formula	space group	case	measured	functional	remark	result
cesium silver indium chloride double perovskite	Fm-3m, #225	-	volume = 28.68 Å³/atom (213 K, diffraction)	PBE+D3(BJ)	-	cell volume per atom 29 Å3/atom
Ru2CoNiAl4	Cmmm, #65	-	-	r²SCAN	-	largest Al–ligand distance in the first coordination shell 3.008 Å
SrPd5	P6/mmm	on the lattice of SrCu5	-	vdW-DF-cx	doubtful	Fermi-level density of states 0.739 states/eV per atom
Al4TeSe2S	-	atomically thin sheet, uniaxial strain of +2% in the sheet plane, transverse to the shortest primitive vector	-	PBEsol	-	in-plane strain perpendicular to the loading direction -0.434 %
NbW	Cmmm, #65	pressure: 12 GPa	-	SCAN	-	mean density of states in a window of roughly ±0.2 eV centred on EF 0.546 states/eV per atom
CdMgSSe	Pmm2, #25	-	-	LAK	-	cell volume per atom 26 Å3/atom
PZT 50/50	P21/c, #14	-	-	HSE06	-	calculated electronic band gap 2.5 eV
YAl2BN4	Pm, #6	-	-	PBE	doubtful	hole effective mass mh* harmonically averaged over directions 1.115 m_0
TaNbS5	I4mm, #107	-	-	PBE	-	formation energy from the elements -0.5 eV/atom
InGaPSb	P3m1, #156	-	-	PBEsol	-	formation energy from the elements -0.2 eV/atom
Zr2S3Se	-	atomically thin sheet, biaxially strained in plane by +0.8%	-	LDA+SOC	doubtful	CBM effective mass 2.54 m_0
MgPd6Au	P4/mmm	+4.5% biaxial strain in the (110) plane	-	PET-OMAD-S (machine-learned potential)	-	energy difference ΔE with respect to the unstrained lattice 46.56 meV atom⁻¹; half-trace of the in-plane stress tensor (compression negative) 10.61 GPa
AlTaO4	Cmmm	-	-	PBEsol	-	total energy with respect to the C2/m structure 47.39 meV atom⁻¹
SiGe	Pmma	+1% biaxial strain in the (010) plane	-	LDA (VWN)	doubtful: the gap is so narrow that the bands may be crossed or inverted	calculated minimum direct band gap 0.422 eV
RuNiAl2	P4/mmm, #123	-	-	MACE-MPA-0 (machine-learned potential)	without LO-TO splitting	highest-frequency Γ mode without LO–TO splitting 375 cm-1
TaMo3Se8	P-6m2	-	-	PBE+D3(BJ)	-	formation energy from the elements -0.7 eV/atom
W2SSe2Te	P3m1, #156	-	-	rev-vdW-DF2	-	cell volume per atom 21 Å3/atom
CaCdF4	P4/mmm	+1.6% biaxial strain in the (100) plane	-	PBE	-	c lattice constant 5.582 Å; ρ_calc 4.502 g/cm3; mean nearest-neighbour distance 2.371 Å; smallest first-neighbour distance of fluorine 2.371 Å; largest F–ligand distance in the first coordination shell 2.414 Å; strain perpendicular to the (100) plane -1.597 %
AgScO2	I41/amd	-	AgScO2 (R-3m): optical gap = 3.8 eV (powder, diffuse reflectance)	r2SCAN0	-	calculated electronic band gap 2.6 eV
Li3BiCo2O6	C2/m, #12	-	-	PBE+U	-	formation energy from the elements -1.7 eV/atom
AgNS2	Imm2, #44	pressure: 4 GPa	-	PBE+D3(BJ)	-	mean density of states in a window of roughly ±0.2 eV centred on EF 0.462 states/eV per atom; average electron speed at the Fermi level 4.237 10⁵ m/s
SnSiO4	Cmmm	-2% biaxial strain in the (001) plane	-	HSE06@PBE	-	calculated electronic band gap 4.4 eV
HfTe	P-6m2, #187	-	-	PBEsol	-	minimum optical phonon frequency ω_min at the Γ point (imaginary modes negative) 181.6 cm-1
pyrite-type ruthenium disulfide	-	-	volume = 14.72 Å³/atom (diffraction)	PET-MAD-S 1.6 (machine-learned potential)	-	cell volume per atom 15 Å3/atom
ScInO3	R3c	-	-	r²SCAN	doubtful: it includes the strain energy of another functional's geometry	formation energy from the elements -2.8 eV/atom
CuAu-I ordered InGaAs2	-	+1.6% equibiaxial strain in (001)	-	r²SCAN	-	cell parameter a 4.221 Å; c lattice constant 5.827 Å; ρ_calc 5.348 g/cm3; mean nearest-neighbour distance 2.533 Å; smallest first-neighbour distance of indium 2.632 Å; largest In–ligand distance in the first coordination shell 2.632 Å
Yb2SO	P4/mmm	-	-	MACE-MPA-0+D3(BJ) (machine-learned potential)	-	minimum optical phonon frequency ω_min at the Γ point (imaginary modes negative) -67.87 cm-1
CuBiF4	Cmmm	at 8 GPa	-	optB88-vdW	doubtful	mean density of states in a window of roughly ±0.2 eV centred on EF 0.395 states/eV per atom
hexagonal delafossite copper scandium oxide	-	-	volume = 12.74 Å³/atom (290 K, diffraction)	PBE	-	cell volume per atom 13 Å3/atom
ZrWS2	Pmm2	-1% uniaxial strain along [010]	-	GFN1-xTB (tight binding)	doubtful: it relaxed to a cell whose proportions differ from the given one's by over 8%	mean density of states in a window of roughly ±0.2 eV centred on EF 0.825 states/eV per atom; average electron speed at the Fermi level 2.111 10⁵ m/s; energy difference ΔE with respect to the unstrained lattice 0.727 meV atom⁻¹; uniaxial normal stress (compression negative) -1.189 GPa
HfSnO4	P-4m2	-	-	PBE	-	minimum optical phonon frequency ω_min at the Γ point (imaginary modes negative) 40.99 cm-1; average ε∞ 5.259; zero-frequency electronic refractive index (directional average) 2.293
CdI2-type titanium ditelluride	-	-2.4% equibiaxial strain in (0001)	-	r2SCAN+D3(BJ)	-	strain perpendicular to the (0001) plane 2.285 %